| crystal | space group | system | theory | remark | average volume per atom [Å^3/atom] | expt. |
|---|---|---|---|---|---|---|
| SrZrCO | P3m1 | - | MACE-MPA-0 (machine-learned potential) | - | 19.0 | - |
| HfMoP2 | Imm2 | - | PBE | - | 16.1 | - |
| TiAl3-type Ga3Nb | - | under an applied pressure of 15 GPa | PBE | - | 14.6 | Ga3Nb (I4/mmm) at ambient pressure: volume 15.69 Å³/atom (diffraction) |
| LuIn2Bi2As | P-6m2 | - | r2SCAN+rVV10 | - | 36.4 | - |
| ordered In0.5Al0.5N | P3m1, trigonal | biaxially strained by +1% in the (10-10) plane | PBEsol | - | 13.1 | - |
| silicon carbide (SiC) | P3m1, trigonal | - | Vashishta (force field) | - | 10.3 | SiC (R3m): volume 10.33 Å³/atom (diffraction) |
| cadmium manganese telluride (Cd3Mn2Te5) | R-3m, rhombohedral | +0.75% uniaxial deformation along [11-20] | MACE-MPA-0 (machine-learned potential) | not the ground state | 27.4 | - |
| Sb4Se3Te3 | C2/m | - | PET-OMAD-S (machine-learned potential) | - | 29.3 | - |
| TiMoSe4 | P-6m2 | - | PBE+D3(BJ) | - | 20.3 | - |
| aluminum niobate (AlNbO4) | P-4m2, tetragonal | - | PBE | - | 10.1 | - |
| molybdenum diphosphide (MoP2) | C2/m, monoclinic | - | PBEsol | - | 14.3 | - |
| GeN2OTi | Cc, monoclinic | - | CHGNet 0.3.0+D3(BJ) (machine-learned potential) | - | 15.0 | - |
| rock salt lead telluride | Fm-3m, cubic | biaxially strained by -1% in the (001) plane | PBEsol | - | 32.8 | unstrained PbTe (Fm-3m): volume 33.60 Å³/atom (diffraction) |
| ordered Si0.5Ge0.5 | Cm, monoclinic | biaxially strained by +3.6% in the (001) plane | revTPSS | - | 22.6 | - |
| beryllium zinc cadmium oxide (Be10ZnCdO12) | P1, triclinic | biaxially strained by +2% in the (010) plane | MACE-MPA-0 (machine-learned potential) | - | 8.4 | - |
| BaSrCuO3 | Imm2 | -1% biaxial strain in the (001) plane | SevenNet-0+D3(BJ) (machine-learned potential) | - | 15.7 | - |
| AsIn4N2P | P-42m, tetragonal | - | PET-OMAD-S (machine-learned potential) | - | 20.6 | - |
| Mo3S4Se4Ti | Pmm2, orthorhombic | - | r2SCAN+rVV10 | - | 19.6 | - |
| 1T-WS2 | P-3m1 | at 1 GPa | rev-vdW-DF2 | - | 17.5 | WS2 (R3m) at ambient pressure: volume 17.74 Å³/atom (diffraction) |
| barium aluminum hafnium oxide (BaAl2HfO6) | P4/mmm, tetragonal | - | LAK | - | 10.6 | - |
| CdMg2Sn intermetallic | F-43m, cubic | - | PBEsol | - | 22.8 | - |
| Ag2AuSn | P3m1 | - | PBEsol | - | 18.8 | - |
| cesium potassium tin chloride (CsKSnCl6) | P42/mmc, tetragonal | - | PBEsol | - | 29.0 | - |
| KTaO3 | Pm-3m | - | r2SCAN | - | 12.8 | volume 12.69 Å³/atom (298 K, diffraction) |
| Ge2PbSi | P3m1, trigonal | biaxially strained by +0.8% in the (0001) plane | PBEsol | - | 26.7 | - |
| ZnBi2TiO6 | P4mm | - | PBE | - | 14.0 | - |
| zinc blende aluminum arsenide | - | biaxially strained by +1.5% in the (001) plane | GFN1-xTB (tight binding) | - | 21.9 | unstrained AlAs (F-43m): volume 22.67 Å³/atom (diffraction) |
| Sb4SeTe5 | R-3m | -2.25% biaxial strain in the (001) plane | PBE+D3(BJ) | - | 29.9 | - |
| Ag2Li2SeTe | P4mm, tetragonal | - | PET-MAD-S 1.6 (machine-learned potential) | - | 20.6 | - |
| cesium (Cs) | Im-3m, cubic | - | PET-MAD-S 1.6 (machine-learned potential) | - | 117.6 | volume 111.66 Å³/atom (78 K, diffraction) |
| LiNbO3-type magnesium metasilicate | - | - | PBEsol | - | 8.4 | MgSiO3 (Pbca): volume 10.41 Å³/atom (diffraction) |
| hafnium zirconium nickel silicide (Hf2ZrNiSi4) | Pm, monoclinic | +1% uniaxial deformation along [010] | MACE-MPA-0 (machine-learned potential) | - | 16.2 | - |